Compound	Symmetry	Method	Remark	Highest zone-center phonon [cm⁻¹]	lab value
NaPO3NH3	P63	r2SCAN meta-GGA	without LO-TO splitting	3088	-
MgIn2Se4	P21/m	r2SCAN+rVV10	without LO-TO splitting	307	-
Bi₂HgSe₂Cl₄	P2₁/c, monoclinic	r2SCAN meta-GGA	without LO-TO splitting	249	-
Ba₂BiNbO₆	R3̄, rhombohedral	r2SCAN+rVV10	without LO-TO splitting	761	-
KLi₂F₃	P6̄2m, hexagonal	r2SCAN+rVV10	without LO-TO splitting	635	-
SrCa(O₂)₂	P2/c, monoclinic	HSE06 hybrid DFT	without LO-TO splitting	951	-
bismuth selenochloride	Pnma, orthorhombic	r2SCAN+rVV10	without LO-TO splitting	215	-
Pt2P3S	P-1	r2SCAN meta-GGA	without LO-TO splitting	502	-
CuAu-ordered InGaP2	P-4m2	r2SCAN+rVV10	without LO-TO splitting	349	InGaP2 (alloy, F-43m): highest zone-centre phonon 372 cm⁻¹ (infrared transmission)
Al₂SiO₅	Imm2, orthorhombic	r2SCAN meta-GGA	without LO-TO splitting	1087	-
niobium dioxide chloride	Ama2, orthorhombic	r2SCAN+rVV10	without LO-TO splitting	680	-
DyOBr	P4/nmm, tetragonal	r2SCAN+D4	without LO-TO splitting	557	-